[EAM (force field)] PtAg in P4/mmm: Voigt–Reuss–Hill shear modulus = 53.26 GPa, VRH Young's modulus = 146.3 GPa, C11 = 310.2 GPa, C12 = 138.3 GPa, C13 = 168.3 GPa, C33 = 198.2 GPa
[PBEsol] ordered SnSe0.25S0.25Te0.5 in P2/m, with the lattice vectors of Pb4SeSTe2: Voigt–Reuss–Hill shear modulus = 26.30 GPa, VRH Young's modulus = 63.79 GPa, VRH Poisson's ratio = 0.213, longitudinal wave velocity of the polycrystalline aggregate = 3.524 km s⁻¹, shear sound speed (polycrystalline) = 2.129 km s⁻¹, Debye temperature from elastic constants = 225.3 K
[PET-OMAD-S+D3(BJ) (machine-learned potential)] titanium dioxide in P4_2/mnm, with the lattice vectors of SnO2: Voigt–Reuss–Hill shear modulus = 78.81 GPa, VRH Young's modulus = 186.9 GPa, C11 = 145.7 GPa, C12 = 39.86 GPa, C13 = 83.81 GPa, C33 = 245.6 GPa [observed: unstrained TiO2 (rutile, P42/mnm): shear modulus 115 GPa (isotropic average), Young's modulus 283 GPa (ceramic), C11 273 GPa (single crystal, 293 K), C12 176 GPa (single crystal, 293 K), C13 146 GPa (298 K), C33 483.95 GPa (single crystal, 298 K)]
[PET-OMat-S (machine-learned potential)] MgCd2CuS4 in P3m1: Voigt–Reuss–Hill shear modulus = 15.56 GPa, VRH Young's modulus = 42.72 GPa, C11 = 78.03 GPa, C12 = 46.71 GPa, C13 = 41.26 GPa, C33 = 90.33 GPa
[SevenNet-0 (machine-learned potential)] La2PtPdBi2 in R3m: Voigt–Reuss–Hill shear modulus = 23.44 GPa, VRH Young's modulus = 63.23 GPa, C11 = 98.73 GPa, C12 = 52.40 GPa, C13 = 56.95 GPa, C33 = 97.15 GPa
[PET-OMat-S (machine-learned potential)] SrAg2Ga in R-3m: Voigt–Reuss–Hill shear modulus = 16.59 GPa, VRH Young's modulus = 43.94 GPa, C11 = 87.13 GPa, C12 = 43.59 GPa, C13 = 18.79 GPa, C33 = 56.20 GPa
[PET-MAD-S 1.6 (machine-learned potential)] Cd6S3Se2Te in P4/mmm: Voigt–Reuss–Hill shear modulus = 31.17 GPa, VRH Young's modulus = 80.96 GPa, C11 = 106.4 GPa, C12 = 50.21 GPa, C13 = 43.06 GPa, C33 = 117.3 GPa
[PBE] fluorite MgF2 in Fm-3m: Voigt–Reuss–Hill shear modulus = 33.54 GPa, VRH Young's modulus = 91.02 GPa, C11 = 268.8 GPa, C12 = 24.76 GPa, C44 = 8.32 GPa [observed: MgF2 (P42/mnm): Young's modulus 114 GPa (polycrystal, hot-pressed); MgF2 (tetragonal, P42/mnm): shear modulus 54.66 GPa]
[PET-OMat-S (machine-learned potential)] Pb4MgS4Se in Cm: Voigt–Reuss–Hill shear modulus = 26.08 GPa, VRH Young's modulus = 66.28 GPa, VRH Poisson's ratio = 0.271, longitudinal wave velocity of the polycrystalline aggregate = 3.489 km s⁻¹, shear sound speed (polycrystalline) = 1.957 km s⁻¹, Debye temperature from elastic constants = 219.3 K
[optB88-vdW] K2NiF4-type Ba2ZrO4: Voigt–Reuss–Hill shear modulus = 56.20 GPa, VRH Young's modulus = 144.3 GPa, C11 = 221.1 GPa, C12 = 54.88 GPa, C13 = 64.35 GPa
[SevenNet-0 (machine-learned potential)] Au2NiSn3 in R-3c: Voigt–Reuss–Hill shear modulus = 10.95 GPa, VRH Young's modulus = 31.43 GPa, C11 = 91.11 GPa, C12 = 78.75 GPa, C13 = 67.16 GPa, C33 = 123.9 GPa
[PBEsol] rock-salt PbSe in Fm-3m: Voigt–Reuss–Hill shear modulus = 30.46 GPa, VRH Young's modulus = 76.94 GPa, C11 = 139.1 GPa, C12 = 11.54 GPa, C44 = 17.65 GPa [observed: shear modulus 25.3 GPa (300 K, from measured sound speeds, ultrasonic pulse-echo), Young's modulus 65.2 GPa (rock salt, ultrasonic sound velocity), C11 124 GPa (300 K), C12 19.3 GPa (300 K), C44 16.42 GPa (rock salt, 195.8 K)]